DFT results

| Crystal | Symmetry | System | observed | Functional | Remark | Result |
|---|---|---|---|---|---|---|
| BeHg3Te4 | #121 | - | - | r²SCAN | doubtful: two programs disagree under PBEsol | calculated band gap 0.39 eV |
| CsInI2 | #15 | - | - | r²SCAN | - | cell volume per atom 52.0 A^3/atom |
| Ag2ZnSiSSe3 | Cm | - | - | GGA-PBEsol | - | hole effective mass mh* harmonically averaged over directions 0.696 m_0 |
| TiAlO3 | #148 | under biaxial strain of +1% in the (0001) plane | - | GGA-PBEsol | - | lowest q = 0 optical phonon frequency ν_opt (minus sign if imaginary) 57.90 cm⁻¹ |
| MgMoRuIr | #216 | using the MgTaRuIr cell parameters | - | r²SCAN | - | mean NN distance 2.701 Å; average of the 8 shortest interatomic distances from the Mo site 2.701 Å |
| CsVN2 | #227 | - | - | SCAN | - | heat of formation -0.98 eV atom⁻¹ |
| CsTl2NbSe4 | #121 | - | - | PET-MAD-S 1.6 (machine-learned potential) | without LO-TO splitting | maximum zone-center phonon frequency (no LO-TO splitting) 309 cm⁻¹ |
| Ru3Al | #225 | - | - | GGA-PBEsol | - | lowest q = 0 optical phonon frequency ν_opt (minus sign if imaginary) 193.0 cm⁻¹ |
| SrCaPt2Ge2Si4 | #38 | - | - | HSE06 | - | average DOS within approximately ±0.4 eV of the Fermi level 0.254 states/eV per atom; polycrystalline shear modulus in the Voigt-Reuss-Hill approximation 47.44 GPa; E_VRH 123.3 GPa; highest Gamma-point phonon wavenumber of the calculated cell 420.4 cm⁻¹; mixing energy relative to CaPtGeSi2 and SrPtGeSi2 in the I4mm structure 2.166 meV per atom; Poisson's ratio (Voigt–Reuss–Hill average) 0.300 |
| MgYAu2Cd2 | #164 | under biaxial strain of +1% in the (0001) plane | - | HSE12 | - | average DOS within approximately ±0.2 eV of the Fermi level 0.371 states/eV per atom; energy difference ΔE with respect to the unstrained lattice 2.610 meV per atom; mean in-plane stress σ∥ (positive = tensile) 1.966 GPa |
| SrRhSn | P4/nmm | +3% uniaxial strain along [110], other dimensions held | - | r²SCAN | - | average DOS within approximately ±0.2 eV of the Fermi level 0.841 states/eV per atom; energy difference ΔE with respect to the unstrained lattice 4.736 meV per atom; σ (uniaxial, tension positive) 1.640 GPa |
| KPbIrH6 | P3m1 | - | - | r²SCAN | - | volumetric mass density 6.206 g/cm^3; mean NN distance 1.875 Å; unit-cell edge length a 5.104 Å; unit cell dimension c 5.272 Å; average of the 9 shortest interatomic distances from the K site 2.766 Å |
| La3InS6 | #146 | - | - | SCAN+rVV10 | - | average electron effective mass 0.97 m_0 |
| AuNiS2 | R-3m | - | - | PBEsol+DMFT | - | largest long-lived d-shell local moment in the paramagnetic state 0.279 μB; largest unscreened (instantaneous) d-shell local moment 1.134 μB; quasiparticle mass renormalization 1.357 |
| KHF2 | #166 | - | KHF2 (I4/mcm): highest zone-centre phonon 1450 cm⁻¹ (infrared absorption between 90 and 293 K) | optPBE-vdW | without LO-TO splitting | maximum zone-center phonon frequency (no LO-TO splitting) 1412 cm⁻¹ |
| ordered Rb0.5Li0.5Cl | #63 | - | - | MACE-MPA-0 (machine-learned potential) | - | cell volume per atom 28.1 A^3/atom |
| In2NP | #156 | under biaxial strain of -1.5% in the (0001) plane | - | LDA | - | cell volume per atom 19.3 A^3/atom |
| K2YTlI6 | R3 | - | - | GGA-PBEsol | - | average electron effective mass 0.79 m_0 |
| K2SCl4I2 | #87 | - | - | PET-OMAD-S (machine-learned potential) | - | elastic tensor component C11 21.74 GPa; elastic tensor component C12 3.01 GPa; elastic tensor component C13 9.30 GPa; elastic tensor component C33 18.28 GPa; elastic tensor component C44 -11.34 GPa; highest Gamma-point phonon wavenumber of the calculated cell 321.8 cm⁻¹ |
| Al6P5As | #21 | +1.6% strain applied along the [010] axis | - | HSE06 | - | calculated Eg^dir 2.171 eV |
| Mg2AgZn3 | #166 | - | - | GGA-PBEsol | without LO-TO splitting | maximum zone-center phonon frequency (no LO-TO splitting) 279 cm⁻¹ |
| HfSn2S6 | #148 | - | - | r²SCAN+D3(BJ) | - | volumetric mass density 4.858 g/cm^3; mean NN distance 2.565 Å; unit-cell edge length a 6.343 Å; unit cell dimension c 17.90 Å; average of the 6 shortest interatomic distances from the Sn site 2.565 Å |
| Sn3TeS3Se2 | #8 | - | - | HSE06+D3(BJ) | - | heat of formation -0.44 eV atom⁻¹ |
| MgCdPt2In2 | #115 | under biaxial strain of -1% in the (001) plane | - | LDA | - | calculated band gap 0.00 eV |
| MAX-phase V2CGe | - | - | - | r²SCAN+SOC | - | cell volume per atom 11.7 A^3/atom |
| PtAgCu2 | #225 | - | - | MACE-MPA-0 (machine-learned potential) | - | heat of formation -0.04 eV atom⁻¹ |
| NaAuSe2 | #12 | - | - | vdW-DF | doubtful: it relaxed to a cell whose proportions differ from the given one's by over 8% | heat of formation -0.47 eV atom⁻¹ |
| CaCdBi | #139 | - | - | HSE06 | - | average DOS within approximately ±0.2 eV of the Fermi level 0.198 states/eV per atom; polycrystalline shear modulus in the Voigt-Reuss-Hill approximation 16.72 GPa; E_VRH 44.18 GPa; elastic tensor component C11 78.57 GPa; elastic tensor component C12 34.90 GPa; elastic tensor component C13 17.13 GPa |
| Ge7C | Cm | - | - | GGA-PBEsol | - | average DOS within approximately ±0.2 eV of the Fermi level 0.145 states/eV per atom; polycrystalline shear modulus in the Voigt-Reuss-Hill approximation 47.23 GPa; E_VRH 118.2 GPa; Poisson's ratio (Voigt–Reuss–Hill average) 0.251; hardness (Vickers, empirical estimate) 7.132 GPa; polycrystalline P-wave velocity 5.095 km s⁻¹ |
| NaAgAl2S4 | #82 | under biaxial strain of -1% in the (001) plane | - | N12 | - | cell volume per atom 21.3 A^3/atom |
| ordered Rb1.5K0.5O | #115 | - | - | PET-OMat-S (machine-learned potential) | - | lowest q = 0 optical phonon frequency ν_opt (minus sign if imaginary) 30.49 cm⁻¹ |
| PdP2 | #15 | - | band gap 0.65 eV | evGW0@r²SCAN | - | calculated band gap 0.56 eV |